Simulation summary

## orthorhombic Cs2MgPo2 (space group Ibam)
hybrid DFT (HSE06) results
calculated smallest direct band-gap energy E_g,dir: 2.55 eV
calculated band gap including spin-orbit coupling: 1.83 eV
calculated smallest direct gap including spin–orbit coupling (SOC): 1.83 eV

## K3Yb(BO3)2 (space group Pnnm)
DFT (r2SCAN) results
calculated smallest direct band-gap energy E_g,dir: 0.68 eV
calculated band gap including spin-orbit coupling: 0.69 eV

## monoclinic Hg2MnCl6 (space group C2/m)
hybrid DFT (HSE06) results
calculated smallest direct band-gap energy E_g,dir: 3.10 eV
calculated band gap including spin-orbit coupling: 3.10 eV

## monoclinic TiSbO3Cl (space group C2/m)
hybrid DFT (HSE06) results
calculated smallest direct band-gap energy E_g,dir: 3.03 eV
calculated band gap including spin-orbit coupling: 2.73 eV
calculated smallest direct gap including spin–orbit coupling (SOC): 3.00 eV

## monoclinic BiScIn2S6 (space group P2_1/m)
hybrid DFT (HSE06) results
calculated smallest direct band-gap energy E_g,dir: 2.71 eV
calculated band gap including spin-orbit coupling: 2.15 eV
calculated smallest direct gap including spin–orbit coupling (SOC): 2.31 eV

## tetragonal Tl2NbSCl5 (space group I4mm)
r2SCAN+rVV10 results
calculated smallest direct band-gap energy E_g,dir: 2.07 eV
calculated band gap including spin-orbit coupling: 1.84 eV

## triclinic CoTi(PO4)2 (space group P-1)
r2SCAN+U results
calculated smallest direct band-gap energy E_g,dir: 2.66 eV

## trigonal RbMnAcBr6 (space group P-31c)
r2SCAN+U+rVV10 results
calculated smallest direct band-gap energy E_g,dir: 4.29 eV
calculated band gap including spin-orbit coupling: 4.25 eV

## monoclinic NH4B11O16(OH)2 (space group C2/c)
hybrid DFT (HSE06) results
calculated smallest direct band-gap energy E_g,dir: 7.67 eV
calculated band gap including spin-orbit coupling: 7.67 eV

## Ge5F12 (space group P21/c)
DFT (r2SCAN) results
calculated smallest direct band-gap energy E_g,dir: 5.06 eV

## K(IF5)2(HF2) (space group I4/mcm)
DFT (r2SCAN) results
calculated smallest direct band-gap energy E_g,dir: 5.36 eV
calculated band gap including spin-orbit coupling: 5.17 eV

## monoclinic PbBAsS4 (space group P2_1)
hybrid DFT (HSE06) results
calculated smallest direct band-gap energy E_g,dir: 2.81 eV
calculated band gap including spin-orbit coupling: 2.46 eV
calculated smallest direct gap including spin–orbit coupling (SOC): 2.49 eV

## monoclinic C10H11MnO3 (space group P2_1/m)
r2SCAN+rVV10 results
calculated smallest direct band-gap energy E_g,dir: 3.95 eV

## monoclinic CoFe(PO4)2 (space group P2_1/m)
r2SCAN+U results
calculated smallest direct band-gap energy E_g,dir: 1.58 eV

## orthorhombic CuMgPdO4 (space group Imma)
r2SCAN+U results
calculated smallest direct band-gap energy E_g,dir: 1.26 eV

## tetragonal La2CoO4 (space group I4/mmm)
hybrid DFT (HSE06) results
calculated smallest direct band-gap energy E_g,dir: 2.21 eV

## monoclinic MnGaTeO6 (space group C2/c)
hybrid DFT (HSE06) results
calculated smallest direct band-gap energy E_g,dir: 2.35 eV
calculated band gap including spin-orbit coupling: 2.20 eV

## K3GeSe3 (space group C2/m)
hybrid DFT (HSE06) results
calculated smallest direct band-gap energy E_g,dir: 2.88 eV
calculated band gap including spin-orbit coupling: 2.83 eV

## CaAm2(BO3)2 (space group C2/m)
hybrid DFT (HSE06) results
calculated smallest direct band-gap energy E_g,dir: 0.96 eV

## hexagonal Tb3WO6(BO3) (space group P6_3)
hybrid DFT (HSE06) results
remark: 4f levels left out
calculated smallest direct band-gap energy E_g,dir: 4.95 eV
calculated band gap including spin-orbit coupling: 4.83 eV
calculated smallest direct gap including spin–orbit coupling (SOC): 4.88 eV

## beta-cesium monoantimonide
hybrid DFT (HSE06) results
calculated smallest direct band-gap energy E_g,dir: 1.06 eV
calculated band gap including spin-orbit coupling: 1.02 eV
calculated smallest direct gap including spin–orbit coupling (SOC): 1.02 eV
experimental value: CsSb (P212121): band gap 0.8 eV

## SrMn2V2O8 (space group I41cd)
hybrid DFT (HSE06) results
calculated smallest direct band-gap energy E_g,dir: 3.46 eV

## orthorhombic RbF·2H2O (space group Pmc2_1)
hybrid DFT (HSE06) results
calculated smallest direct band-gap energy E_g,dir: 7.30 eV
calculated band gap including spin-orbit coupling: 7.09 eV

## monoclinic Sc5VN6 (space group C2/m)
hybrid DFT (HSE06) results
calculated smallest direct band-gap energy E_g,dir: 0.26 eV

## monoclinic SrCaAg2F6 (space group P2_1/c)
hybrid DFT (HSE06) results
calculated smallest direct band-gap energy E_g,dir: 4.25 eV
calculated band gap including spin-orbit coupling: 4.09 eV

## monoclinic NaSnICl2 (space group P2_1/m)
hybrid DFT (HSE06) results
calculated smallest direct band-gap energy E_g,dir: 3.58 eV
calculated band gap including spin-orbit coupling: 3.36 eV
calculated smallest direct gap including spin–orbit coupling (SOC): 3.44 eV

## monoclinic Rb2LuSi4O10F (space group P2_1/m)
DFT (r2SCAN) results
calculated smallest direct band-gap energy E_g,dir: 5.47 eV

## C14H20O8 (space group C2)
r2SCAN+rVV10 results
calculated smallest direct band-gap energy E_g,dir: 5.07 eV

## monoclinic KAu(NO3)4 (space group P2_1/c)
hybrid DFT (HSE06) results
calculated smallest direct band-gap energy E_g,dir: 3.90 eV
calculated band gap including spin-orbit coupling: 3.93 eV
calculated smallest direct gap including spin–orbit coupling (SOC): 3.94 eV

## hexagonal KNpO2(CO3) (space group P6_3/mmc)
hybrid DFT (HSE06) results
calculated smallest direct band-gap energy E_g,dir: 4.08 eV

## rhombohedral barium hexaselenohypodiphosphate (space group R-3)
hybrid DFT (HSE06) results
calculated smallest direct band-gap energy E_g,dir: 2.31 eV
calculated band gap including spin-orbit coupling: 2.04 eV

## orthorhombic Pr4O4Se3 (space group Amm2)
hybrid DFT (HSE06) results
remark: 4f levels left out
calculated smallest direct band-gap energy E_g,dir: 2.27 eV
experimental value: optical gap 1.9 eV (roughly, at an unstated temperature, by diffuse reflectance)